Computed values

Formula	Space group	Case	Method	Remark	Result	experiment
Li2Ca4AgCd	R-3m	-	r2SCAN	-	density of states N(E) averaged over approximately EF ± 0.2 eV 0.855 states/eV per atom	-
Al2InGaO6	P-6m2	-	PBEsol	-	calculated lowest direct band-gap energy E_dir 2.086 eV	-
Ga1 Ir4 Sr2 Zr2	C2/m, no. 12	-	WC	doubtful: it includes the strain energy of another functional's geometry	heat of formation -0.44 eV atom⁻¹	-
Te4 W1 Zr1	Cm, no. 8	at 3 GPa	r²SCAN+D3(BJ)	-	a-axis lattice constant 13.53 Å; unit cell dimension b 3.643 Å; c-axis lattice parameter 6.377 Å; crystallographic density Dx 8.431 g/cm3; mean nearest-neighbour distance 2.753 Å; mean bond length between the Zr site and its 6 nearest neighbours 2.848 Å	-
Cd2 S3 Se1 Zn2	P3m1, no. 156	+1.5% biaxial strain in the (0001) plane	PBEsol	-	a-axis lattice constant 4.035 Å; c-axis lattice parameter 13.12 Å; crystallographic density Dx 4.764 g/cm3; mean nearest-neighbour distance 2.415 Å; minimum first-shell coordination distance d_min of Zn 2.321 Å; longest Zn bond length in the first coordination shell 2.421 Å	-
Ge1 Mo1 Pd1	P4/nmm, no. 129	-	rSCAN	-	calculated energy gap 0.00 eV	-
Ge3 S1 Se1 Te1	P3m1, no. 156	-	PBE	doubtful: the gap is so narrow that the bands may be inverted	average electron effective mass 0.12 m0	-
18H-SiC	P3m1, no. 156	+1% biaxial strain in the (11-20) plane	PBEsol	-	calculated lowest direct band-gap energy E_dir 2.956 eV	unstrained SiC (3C, F-43m): smallest direct gap = 5.8 eV (X5v-X1c critical point transition, assigned with band calculation, reflectivity)
As4 Ba1 Pd4 Sr1	C2/m, no. 12	-	r2SCAN	-	density of states N(E) averaged over approximately EF ± 0.2 eV 0.435 states/eV per atom	-
Ag2 S4 Sn1 Zn1	I-4, no. 82	-	PET-MAD-S 1.6 (machine-learned potential)	-	mean atomic volume 23.0 Å³ per atom	-
Cu2 Ga1 O4 Y1	P-3m1, no. 164	on the lattice of ScCu2GaO4	PBEsol	-	C33 513.4 GPa; C44 1.62 GPa; Hill-averaged Poisson ratio 0.440	-
Al1 As1 Ga1 Sb1	R3m, no. 160	-	r²SCAN+rVV10	-	incompressibility 65 GPa	-
Ca1 La2 O6 Sn1	P2_1/c, no. 14	-	MACE-MPA-0 (machine-learned potential)	-	heat of formation -3.03 eV atom⁻¹	-
Al4 As3 In4 Sb5	Pmm2, no. 25	-	PET-OMat-S (machine-learned potential)	-	incompressibility 47 GPa	-
Al3 As5 Ga3 Sb1	P3m1, no. 156	-2% biaxial strain in the (0001) plane	PET-OMat-S (machine-learned potential)	without LO-TO splitting	highest-frequency Γ mode without LO–TO splitting 369 cm-1	-
Sn2ZrTiO6	Pmm2	-	PBE	-	calculated energy gap 1.86 eV	-
S1 Se7 Zr4	-	two-dimensional (2D) nanosheet, +1.5% biaxial strain in its plane	WC	-	calculated energy gap 0.65 eV	-
Ca1 Pb2 Ta2	P4/nmm, no. 129	-	MACE-MPA-0 (machine-learned potential)	-	heat of formation 0.62 eV atom⁻¹	-
InBP2	R3m	+3% biaxial strain in the (10-10) plane	PBE	-	density of states N(E) averaged over approximately EF ± 0.2 eV 0.083 states/eV per atom; E(ε) − E(0) 18.15 meV atom⁻¹; half-trace of the in-plane stress tensor (compression negative) 5.067 GPa	-
O3 Sn1 Zn2	Cm, no. 8	-	PBEsol	-	mean bond length between the Sn site and its 4 nearest neighbours 2.400 Å	-
O5 Ta1 V1	P2/m, no. 10	+3% biaxial strain in the (001) plane	HSEsol	-	calculated lowest direct band-gap energy E_dir 2.502 eV	-
Bi2 Eu1 S4	Pnma, no. 62	-	PBE+U	-	highest spin magnetic moment among all atomic sites 6.730 μB	-
ZrTaC2	P4/mmm	+0.8% biaxial strain in the (001) plane	PBEsol	-	calculated energy gap 0.00 eV	-
Mg1 O2 Sn1	Pm, no. 6	-	PBE	-	calculated lowest direct band-gap energy E_dir 0.780 eV	-
Cd2 Te3 Zn1	I-4m2, no. 119	at 1 GPa	PBEsol	-	mean atomic volume 31.4 Å³ per atom	-
Se1 Sr1	Fm-3m, no. 225	on the lattice of SrTe	PBEsol	-	mean nearest-neighbour distance 3.308 Å; mean bond length between the Se site and its 6 nearest neighbours 3.308 Å	-
In2GeSiO7	Cm	+2.4% biaxial strain in the (010) plane	SevenNet-l3i5 (machine-learned potential)	-	E(ε) − E(0) 8.735 meV atom⁻¹; half-trace of the in-plane stress tensor (compression negative) 4.578 GPa	-
N3 Sc2 Y1	I4/mmm, no. 139	-0.75% biaxial strain in the (110) plane	AM05	-	mean atomic volume 12.2 Å³ per atom	-
Ag6 I2 S1 Te1	C2, no. 5	-1.5% uniaxial strain along [001]	PBE	-	longest Ag bond length in the first coordination shell 3.041 Å; ⟨ε⊥⟩ 0.715 %	-
Hf2 In2 O7	C2/m, no. 12	at 6 GPa	HSE06@PBE	-	calculated energy gap 1.76 eV	-
Pb2 Se3 Te3 Zr2	Amm2, no. 38	-	r²SCAN+rVV10	doubtful: it includes the strain energy of another functional's geometry	heat of formation -0.83 eV atom⁻¹	-
Ge1 Hf1 O4	Cmmm, no. 65	+3% biaxial strain in the (001) plane	LDA	-	mean atomic volume 11.1 Å³ per atom	unstrained Ge1 Hf1 O4 (I41/a): volume = 10.34 Å³/atom (diffraction)